Simulation summary

r2SCAN+rVV10 run on alpha-germanium(II) telluride finished: mean atomic volume = 27 A^3/atom; vs expt.: GeTe (Fm-3m): volume = 27.27 Å³/atom (diffraction)
the RPA on formation and cohesion (on r2SCAN's orbitals) run on diiridium trioxide (Ir2O3) (space group #167) finished: RPA cohesive energy = 4.79 eV per atom, ΔEf^RPA = -0.42 eV per atom
r2SCAN+rVV10 run on thallium tantalum selenide (Tl3TaSe4) (space group #217) finished: magnetic moment per atom = 0.0 μB per atom
r2SCAN meta-GGA run on Sr4Ac (space group #166) finished: density ρ = 3.52 g/cm^3, cohesion energy = 2.12 eV per atom, total density of states (TDOS) at EF = 0.95 per eV per atom
r2SCAN meta-GGA run on Sc3Au4Zn2 (space group #139), (116) surface finished: E_vac − EF = 3.5 eV
r2SCAN+U run on ZnMo2O4 (space group #227) finished: magnetic moment per atom = 0.0 μB per atom
HSE06 hybrid DFT run on Ca4N2BrF (space group #6) finished: theoretical minimum direct band gap = 2.75 eV
r2SCAN meta-GGA run on CrB-type ThPt finished: mean atomic volume = 25 A^3/atom
HSE06 hybrid DFT run on Zn4O3S (space group #31) finished: theoretical VBM–CBM gap = 2.6 eV
r2SCAN meta-GGA run on Ti3SiN (space group Cmcm) finished: theoretical VBM–CBM gap = 0.0 eV
r2SCAN meta-GGA run on cadmium carbodiimide (CdCN2) (space group #166), (11-20) surface finished: surface energy per unit area = 0.6 J/m^2
r2SCAN meta-GGA run on Ta2Al4C5 (space group R-3m) finished: formation energy per atom = -0.3 eV per atom
r2SCAN meta-GGA run on La8CoNi2 (space group Pbcm) finished: magnetic moment per atom = 0.1 μB per atom
r2SCAN meta-GGA run on BeAl2SiN4 (space group I-4), (100) surface finished: surface energy per unit area = 4.5 J/m^2
r2SCAN meta-GGA run on MnAl2Si (space group P42/mnm) finished: mean atomic volume = 15 A^3/atom
r2SCANh run on NaCu2TaSe4 (space group #40) finished: mean atomic volume = 26 A^3/atom
r2SCAN meta-GGA run on SrGaSn (space group #194) finished: magnetic moment per atom = 0.0 μB per atom
derived from the RPA on the spins' coupling (on r2SCAN+U's orbitals) run on La2Co2O3S2 (space group #139) finished: ΔE_RPA = E(FM) − E(lowest antiparallel order) = 49 meV per magnetic atom
r2SCAN+U run on Ba7SrTi8O24 (space group I4mm) finished: density ρ = 5.87 g/cm^3, energy relative to competing phases = 3 meV per atom
r2SCAN meta-GGA run on Th2C2Sb (space group #15) finished: modulus of elasticity in shear = 43 GPa, Young modulus = 113 GPa
r2SCAN meta-GGA run on ThNiSi (space group I41md) finished: formation energy per atom = -0.8 eV per atom
r2SCAN meta-GGA run on Fe3AlC (space group #166) finished: density ρ = 6.18 g/cm^3, energy relative to competing phases = 118 meV per atom, cohesion energy = 5.07 eV per atom, total density of states (TDOS) at EF = 0.64 per eV per atom
r2SCAN+rVV10 run on BeTe (space group F-43m) finished: formation energy per atom = -0.5 eV per atom
r2SCAN meta-GGA run on RbBa2I5 (space group #14) finished: magnetic moment per atom = 0.0 μB per atom
GW (G0W0@HSE06) run on Rb2Pb2O3 (space group #199) finished: theoretical VBM–CBM gap = 3.4 eV
spin-polarised G0W0@HSE06 run on CuNi9O10 (space group #2) finished: HSE06+G0W0 offset of the lowest empty d level above the conduction band minimum = 0.00 eV
r2SCAN+rVV10 run on Li4BaBi2 (space group #166) finished: density ρ = 5.35 g/cm^3, energy relative to competing phases = -14 meV per atom, cohesion energy = 2.78 eV per atom
r2SCAN+rVV10 run on Dy3GaS6 (space group #36) finished: density ρ = 5.55 g/cm^3, energy relative to competing phases = -5 meV per atom; vs expt.: density = 5.58 g/cm³ (orthorhombic, X-ray density)
HSE06 hybrid DFT run on Y2CrSbO7 (space group Imma) finished: formation energy per atom = -2.8 eV per atom
r2SCAN+rVV10 run on SrBi2O6 (space group #162) finished: magnetic moment per atom = 0.0 μB per atom
r2SCAN meta-GGA run on Ag4Bi2O5 (space group #52), (001) surface finished: surface energy per unit area = 0.4 J/m^2
r2SCAN meta-GGA run on NaLaTa2O7 (space group #119) finished: density ρ = 6.54 g/cm^3, energy relative to competing phases = 58 meV per atom, cohesion energy = 6.89 eV per atom